Simulation summary

compound & symmetry & theory & V/N [Å3/atom] & observed \\
\hline
monoclinic AlNbO4 & - & DFT (PBEsol) & 11.7 & - \\
LaCuO3 & Pbcm & DFT (PBEsol) & 13.6 & LaCuO3 (P4/mmm): volume 11.59 Å³/atom (diffraction) \\
HfTiMoCo & F-43m & DFT (r2SCAN) & 15.4 & - \\
Ga4AlAs4Sb & R3m & hybrid DFT (HSE06) & 24.1 & - \\